Simulation summary

* SnSi₄CGe₄ in R3m, No. 160, under 3 GPa: DFT (LDA) lattice constant a 3.761 Å, lattice constant c 46.95 Å, density 4.622 g/cm³, mean distance to the nearest neighbour 2.242 Å, shortest distance from C to its first shell of neighbours 1.879 Å, longest distance from C to its first shell of neighbours 1.879 Å
* HfGeSi2O8 in Imm2, at 20 GPa: DFT-PBEsol mean electron mass 0.49 electron masses
* MgSiN₂ in R3̄m, No. 166: PBE+D3(BJ) (remark: doubtful: it includes the strain energy of another functional's geometry) energy of formation -1.09 eV per atom
* VWCr₂N₄ in P3m1, No. 156: MACE-MPA-0 (machine-learned potential) lowest optical phonon at the zone centre (negative if imaginary) 53.16 cm⁻¹
* Al2O3 in R3m, +2.4% uniaxial strain along [0001], other dimensions held: DFT-PBEsol mean electron mass 0.36 electron masses
* Ti2W3CN4 in P3m1: PET-MAD-S 1.6 (machine-learned potential) lowest optical phonon at the zone centre (negative if imaginary) 76.26 cm⁻¹
* KNbO3 in Pm-3m: WC computed band gap 1.48 eV
* SiSn in P6₃/mmc, No. 194: DFT-PBE (remark: doubtful) mean Fermi velocity 9.931 10⁵ m/s
* FeSi-type CoSi: DFT (LDA) bulk modulus 253 GPa [experimental value: bulk modulus 207 GPa]
* rutile ZnF₂ in P4₂/mnm, No. 136: PBEsol+D3(BJ) (remark: doubtful) hole mass (harmonic mean over directions) 3.026 m_e
* Au₂Mn in I4/mmm, No. 139: optB86b-vdW volume 16.4 Å³ per atom
* C40 CrSi₂, -2.25% (0001) biaxial strain: DFT-PBE computed band gap 0.40 eV [experimental value: unstrained CrSi2 (C40, P6222): band gap 0.35 eV (single crystal)]
* BiZnPbCl in P6̄m2, No. 187: DFT (LDA) density of states within about 0.2 eV of the Fermi level 0.272 states/eV per atom
* Mg₆Cd₂S₅Se₃ in P3m1, No. 156, -1.5% (0001) biaxial strain: mBJ hole mass (harmonic mean over directions) 0.602 m_e
* GeSi₂N₄ in Cc, No. 9, uniaxial strain ∥ [010]: +1%: SevenNet-0+D3(BJ) (machine-learned potential) energy relative to the unstrained cell 1.063 meV/atom, uniaxial stress, positive in tension 3.361 GPa
* TiSrSi₂ in Pmc2₁, No. 26, under 2 GPa: DFT-PBEsol volume 21.0 Å³ per atom
* In₂O₃ in Pnma, No. 62: rSCAN (remark: doubtful: it includes the strain energy of another functional's geometry) energy relative to the Pbcn structure 187.4 meV/atom
* Li₂SeO in P6̄m2, No. 187: SevenNet-0 (machine-learned potential) (remark: doubtful: it relaxed to a cell whose proportions differ from the given one's by over 8%; without LO-TO splitting) top optical phonon 889 cm⁻¹
* LiPtMg₂ in P6₃/mmc, No. 194: PET-OMAD-S (machine-learned potential) (remark: without LO-TO splitting) top optical phonon 434 cm⁻¹
* In4Ga3Sb7 in R3m, R3m order with 29% unlike pairs: DFT-PBEsol volume 32.0 Å³ per atom
* SnGaTe₂ in P4/mmm, No. 123: LAK density of states within about 0.2 eV of the Fermi level 0.436 states/eV per atom, mean Fermi velocity 6.641 10⁵ m/s
* AlCr₃B₄ in Pmmm, No. 47: DFT (LDA) volume 8.3 Å³ per atom [experimental value: volume 8.83 Å³/atom (diffraction)]
* GaInS₂, 2D sheet: r2SCAN+D4 (remark: doubtful) electron affinity 4.36 eV
* wurtzite GaAs in P6₃mc, No. 186: PBEsol+D3(BJ) hole mass (harmonic mean over directions) 0.094 m_e, shear modulus (Hill average) 42.16 GPa, Young's modulus (Hill average) 105.7 GPa, elastic constant C11 133.8 GPa, elastic constant C12 47.80 GPa [experimental value: GaAs (F-43m): hole mass 0.5 m_e (298 K), Young's modulus 117 GPa; GaAs (phase not stated): shear modulus 46.6 GPa (isotropic average)]
* MgCdZnTe3 in P3m1: DFT-r2SCAN elastic constant C13 26.91 GPa, elastic constant C33 75.75 GPa, elastic constant C44 13.68 GPa, Poisson's ratio (Hill average) 0.327, longitudinal speed of sound in a polycrystal 3.558 km/s, transverse speed of sound in a polycrystal 1.803 km/s
* Mg₂GeSnO₆ in Cc, No. 9, +1.5% biaxial strain in (100), no Poisson relaxation: DFT-PBE energy relative to the unstrained cell 2.649 meV/atom, mean in-plane stress, positive in tension 2.411 GPa
* BaMgFeH6 in F-43m: DFT-PBE volume 10.9 Å³ per atom
* ZrSeTe, 2D sheet: DFT-r2SCAN (remark: doubtful) electron affinity 5.28 eV
* NbTa₃O₁₀ in Pmm2, No. 25, uniaxial [001] strain of +4.5%, laterally clamped: DFT-r2SCAN mean distance to the nearest neighbour 1.923 Å, shortest distance from Ta to its first shell of neighbours 1.922 Å, longest distance from Ta to its first shell of neighbours 2.586 Å
* TiHf₃N₄ in Pm3̄m, No. 221: DFT-r2SCAN density of states within about 0.2 eV of the Fermi level 0.376 states/eV per atom
* BiYTeSe in R3m, No. 160: SevenNet-l3i5 (machine-learned potential) (remark: without LO-TO splitting) top optical phonon 151 cm⁻¹
* SnSi₃C₄ in P4̄3m, No. 215, under 4 GPa: HSE06@PBE computed band gap 2.55 eV